DFT results

Calculations on Se4SnTi [Imma, orthorhombic] with PBEsol yield a V/N of 24.1 Å3/atom.
With EAM (force field), we obtain for AgAlCu2 [R3m, rhombohedral] a V/N of 14.6 Å3/atom.
With LDA, we obtain for HfZrO4 [P4/mmm] a V/N of 10.5 Å3/atom.
As measured, LuNi4Sn (F-43m) has a volume of 14.18 Å³/atom (diffraction). Calculations on LuNi4Sn [F-43m] with MACE-MPA-0 (machine-learned potential) yield a V/N of 14.2 Å3/atom.
Calculations on CdF4Sn [R-3m, rhombohedral] with LDA yield a V/N of 14.1 Å3/atom.
In experiments on LiCl (Fm-3m), the volume is 17.00 Å³/atom (diffraction). Calculations on rock-salt LiCl [Fm-3m] with PET-MAD-S 1.6 (machine-learned potential) yield a V/N of 16.8 Å3/atom.
When O2Zr (Fm-3m) is measured, the volume is 11.34 Å³/atom (diffraction). With LDA, we obtain for cubic O2Zr a V/N of 10.5 Å3/atom.
Experimentally, unstrained PbPt (P63/mmc) has a volume of 21.49 Å³/atom (diffraction). With PET-MAD-S 1.6 (machine-learned potential), we obtain for hexagonal PbPt (+1% biaxial strain in the (10-10) plane) a V/N of 22.7 Å3/atom.
Calculations on SiTi [I-4m2] with LDA yield a V/N of 15.0 Å3/atom.
Measurements on unstrained NdS (Fm-3m) find a volume of 23.03 Å³/atom (diffraction). Calculations on NdS [Fm-3m] (+1.2% uniaxial strain along [001]) with PBE yield a V/N of 24.4 Å3/atom.
Calculations on Cu2HgZr [Fm-3m, cubic] with WC yield a V/N of 15.8 Å3/atom.
Calculations on InAl2N3 [P-3m1] with PET-MAD-S 1.6+D3(BJ) (machine-learned potential) yield a V/N of 11.6 Å3/atom.
Calculations on HfO6Si2 [C222, orthorhombic] with PBE yield a V/N of 17.2 Å3/atom.
Calculations on ordered Zr0.25Hf0.75Si [Pm, monoclinic] (at 2 GPa) with LDA yield a V/N of 16.3 Å3/atom.
Experimentally, Cu2MgO3 (Pmmn) has a volume of 9.94 Å³/atom (diffraction). With PBEsol, we obtain for Cu2MgO3 [Cmc21, orthorhombic] a V/N of 11.5 Å3/atom.
As measured, LiPdAl2 (Fm-3m) has a volume of 13.81 Å³/atom (diffraction). With r²SCAN, we obtain for LiPdAl2 [Fm-3m] a V/N of 14.0 Å3/atom.
With PBEsol, we obtain for RhCu3 [Cmme] a V/N of 12.2 Å3/atom.
Experiment gives Ge (Fd-3m) a volume of 22.63 Å³/atom (298 K, diffraction). With PET-OMAD-S (machine-learned potential), we obtain for R8 Ge [R-3] a V/N of 20.4 Å3/atom.
Experiment gives Ni (Fm-3m) a volume of 10.94 Å³/atom (293 K, diffraction). With LDA, we obtain for Ni a V/N of 10.1 Å3/atom.
Calculations on ordered Hf0.25Zr0.75O2 [I-42m, tetragonal] with SevenNet-l3i5+D3(BJ) (machine-learned potential) yield a V/N of 11.4 Å3/atom.
Calculations on In5N2As3 [C2] (-1.5% biaxial strain in the (001) plane) with LAK yield a V/N of 23.1 Å3/atom.
In the lab, O2Si (C2/c) shows a volume of 17.22 Å³/atom (diffraction). With PBE, we obtain for O2Si [C2/c, monoclinic] a V/N of 15.6 Å3/atom.
With SevenNet-l3i5 (machine-learned potential), we obtain for Sc2InGaO6 [P-3m1] (+0.75% uniaxial strain along [0001]) a V/N of 12.7 Å3/atom.
With LDA, we obtain for marcasite-type FeP2 [Pnnm, orthorhombic] (+3% biaxial strain in the (001) plane) a V/N of 12.7 Å3/atom.
Experimentally, LaAlO3 (Pm-3m) has a volume of 11.08 Å³/atom (diffraction). With PBE, we obtain for LaAlO3 [P3m1] a V/N of 13.8 Å3/atom.
Calculations on CdMnS2 [Cm, monoclinic] (-1.2% uniaxial strain along [100]) with PBE yield a V/N of 23.5 Å3/atom.
Calculations on Sn7Si [P3m1] (-1.5% biaxial strain in the (0001) plane) with SCAN yield a V/N of 32.4 Å3/atom.
Calculations on MoSeTe [P63mc] (-0.5% biaxial strain in the (0001) plane) with PBE+D3(BJ) yield a V/N of 21.6 Å3/atom.
Calculations on ZnB4Ge [Pmmm] with PBEsol yield a V/N of 9.5 Å3/atom.
With PBEsol, we obtain for ordered Zr0.75Ti0.25O2 [P-4m2, tetragonal] (at 4 GPa) a V/N of 10.5 Å3/atom.
Experiment gives unstrained Mg (P63/mmc) a volume of 23.79 Å³/atom (diffraction). With PBE, we obtain for hcp Mg (-1.5% biaxial strain in the (10-10) plane) a V/N of 22.4 Å3/atom.
Calculations on ordered In0.2Ga0.8P0.2Sb0.8 [R3m, rhombohedral] with PBEsol yield a V/N of 28.0 Å3/atom.